DFT results

half-Heusler ScPtSn
functional: r2SCAN
calculated density: 9.184 g/cm^3
avg. NN distance rNN: 2.762 Å
length of lattice vector a: 6.378 Å
average nearest-neighbor distance at the 4-coordinate Sc site: 2.762 Å

LaMgPtGe2 (space group I-4m2)
functional: r2SCAN
calculated density: 8.342 g/cm^3
avg. NN distance rNN: 2.700 Å
length of lattice vector a: 4.253 Å
c lattice constant: 11.08 Å
average nearest-neighbor distance at the 16-coordinate La site: 3.376 Å

Ta6TiVCo4 (space group Amm2)
functional: r2SCAN
calculated density: 13.23 g/cm^3
avg. NN distance rNN: 2.529 Å
length of lattice vector a: 4.947 Å
b lattice parameter: 8.471 Å
c lattice constant: 8.508 Å
average distance from Ti to its 15 nearest neighbors: 2.950 Å

CoCu5 (space group P4/mmm)
functional: r2SCAN
calculated density: 9.172 g/cm^3
avg. NN distance rNN: 2.495 Å
length of lattice vector a: 2.495 Å
c lattice constant: 10.96 Å
average nearest-neighbor distance at the 12-coordinate Cu site: 2.523 Å

CoCu8 (space group I4/mmm)
functional: r2SCAN
calculated density: 9.118 g/cm^3
avg. NN distance rNN: 2.529 Å
length of lattice vector a: 7.590 Å
c lattice constant: 3.587 Å
average nearest-neighbor distance at the 12-coordinate Cu site: 2.532 Å

TaRu2Sb (space group P4/mmm)
functional: r2SCAN
calculated density: 12.97 g/cm^3
avg. NN distance rNN: 2.779 Å
length of lattice vector a: 4.241 Å
c lattice constant: 3.594 Å
average nearest-neighbor distance at the 14-coordinate Ta site: 2.958 Å

CSi3 (space group Pmmn)
functional: r2SCAN
calculated density: 2.697 g/cm^3
avg. NN distance rNN: 1.929 Å
length of lattice vector a: 3.419 Å
b lattice parameter: 7.005 Å
c lattice constant: 4.950 Å
average nearest-neighbor distance at the 4-coordinate C site: 1.953 Å

AgIn2AlF6 (space group Fm-3m)
functional: HSE06
calculated density: 5.037 g/cm^3
avg. NN distance rNN: 2.131 Å
length of lattice vector a: 8.577 Å
average nearest-neighbor distance at the 12-coordinate In site: 3.050 Å

ZnNi2Si2 (space group I4/mmm)
functional: r2SCAN
calculated density: 5.951 g/cm^3
avg. NN distance rNN: 2.384 Å
length of lattice vector a: 3.664 Å
c lattice constant: 9.931 Å
average nearest-neighbor distance at the 16-coordinate Zn site: 2.957 Å

BaBiO2I (space group Cmcm)
functional: HSE06
calculated density: 6.551 g/cm^3
avg. NN distance rNN: 2.578 Å
length of lattice vector a: 6.090 Å
b lattice parameter: 14.42 Å
c lattice constant: 5.832 Å
experiment: a = 6.049, b = 14.022, c = 5.821 Å (diffraction, on the paper's own axes)

Mg2AgPtSb2 (space group P-4m2)
functional: r2SCAN
calculated density: 7.558 g/cm^3
avg. NN distance rNN: 2.734 Å
average distance from Pt to its 8 nearest neighbors: 2.725 Å
average distance from Ag to its 8 nearest neighbors: 2.815 Å

ZrRuAuZn (space group I-4m2)
functional: r2SCAN
calculated density: 11.58 g/cm^3
avg. NN distance rNN: 2.809 Å
length of lattice vector a: 4.150 Å
c lattice constant: 7.571 Å
average nearest-neighbor distance at the 12-coordinate Ru site: 2.851 Å